First-principles data

MACE-MPA-0 (machine-learned potential) run on orthorhombic Al8N2As4SbP (No. 42) finished: average volume per atom = 19.6 Å^3/atom
PBE+D3(BJ) run on monoclinic CdZnCl4 (No. 12) finished: average volume per atom = 23.1 Å^3/atom
DFT (PBEsol) run on rhombohedral Cd3ZnTeSe3 (No. 160) finished: average volume per atom = 28.4 Å^3/atom
PBE+D3(BJ) run on HfCl4 (P2/c) finished: average volume per atom = 27.3 Å^3/atom; vs observed: volume = 27.35 Å³/atom (diffraction)
DFT (PBEsol) run on orthorhombic HfTiSi4 (No. 38) finished: average volume per atom = 14.9 Å^3/atom
PET-OMAD-S (machine-learned potential) run on hexagonal Cs2Cd2Cl3Br3 (No. 187) finished: average volume per atom = 31.9 Å^3/atom
rigid-ion Morse (force field) run on monoclinic SnSi2O6 (No. 5) finished: average volume per atom = 14.8 Å^3/atom
DFT (PBEsol) run on orthorhombic GeSi3 (No. 63) finished: average volume per atom = 21.0 Å^3/atom
DFT (PBEsol) run on monoclinic YScInN3 (No. 12) finished: average volume per atom = 12.7 Å^3/atom
PET-OMAD-S+D3(BJ) (machine-learned potential) run on orthorhombic K2CuAs (No. 63) finished: average volume per atom = 24.8 Å^3/atom
SevenNet-0 (machine-learned potential) run on monoclinic Nb3Co8 (No. 12) finished: average volume per atom = 12.3 Å^3/atom
PET-MAD-S 1.6 (machine-learned potential) run on TiNbC2 (P4/mmm) finished: average volume per atom = 10.8 Å^3/atom
PET-OMat-S+D3(BJ) (machine-learned potential) run on monoclinic In2AlGaSe2Te2 (No. 6) finished: average volume per atom = 29.6 Å^3/atom
r2SCAN meta-GGA run on tetragonal NiAgIn4 (No. 97) finished: average volume per atom = 20.3 Å^3/atom
MACE-MPA-0 (machine-learned potential) run on orthorhombic BaSrTiZrO6 (No. 47) finished: average volume per atom = 13.9 Å^3/atom
AM05 run on orthorhombic Pb6Sn2Se3Te5 (No. 38) finished: average volume per atom = 31.8 Å^3/atom
optB88-vdW run on rhombohedral NaLiTaNbS6 (No. 146) finished: average volume per atom = 20.8 Å^3/atom
DFT-LDA run on orthorhombic NiGe (Pnma) finished: average volume per atom = 12.7 Å^3/atom; vs observed: volume = 13.40 Å³/atom (diffraction)
r2SCAN meta-GGA run on GeSiO4 (F222) finished: average volume per atom = 9.5 Å^3/atom
PBE+D3(BJ) run on In3GaTe2Se2 (Cm) finished: average volume per atom = 30.9 Å^3/atom
MACE-MPA-0+D3(BJ) (machine-learned potential) run on triclinic HfSi2GeO8 (No. 2) finished: average volume per atom = 9.3 Å^3/atom
MACE-MPA-0 (machine-learned potential) run on InAlAsSb (R3m) finished: average volume per atom = 29.3 Å^3/atom
PBE+D3(BJ) run on trigonal In2Ga2SSe3 (No. 156) finished: average volume per atom = 26.3 Å^3/atom
r2SCAN meta-GGA run on orthorhombic TiVSi4 (No. 38) finished: average volume per atom = 13.5 Å^3/atom
DFT (PBEsol) run on Ag3Al (Pmmn) finished: average volume per atom = 16.2 Å^3/atom
PET-OMat-S (machine-learned potential) run on Pt2NiPdSi4 (Pm) finished: average volume per atom = 14.5 Å^3/atom
PET-OMat-S (machine-learned potential) run on CuPt-type InGaP2 finished: average volume per atom = 23.6 Å^3/atom
DFT-LDA run on monoclinic ZrTiTe4 (No. 10) finished: average volume per atom = 27.0 Å^3/atom
MACE-MPA-0 (machine-learned potential) run on cuprostibite (Cu2Sb) finished: average volume per atom = 16.5 Å^3/atom; vs observed: volume = 16.28 Å³/atom (diffraction)
DFT-LDA run on orthorhombic Pt4Ag4MgPb3 (No. 25) finished: average volume per atom = 18.6 Å^3/atom
MACE-MPA-0 (machine-learned potential) run on A-type Lu2O3 finished: average volume per atom = 12.7 Å^3/atom; vs observed: Lu2O3 (I213): volume = 13.94 Å³/atom (diffraction)
DFT (PBE) run on MgAgAs-type YAuPb finished: average volume per atom = 26.9 Å^3/atom; vs observed: volume = 25.39 Å³/atom (diffraction)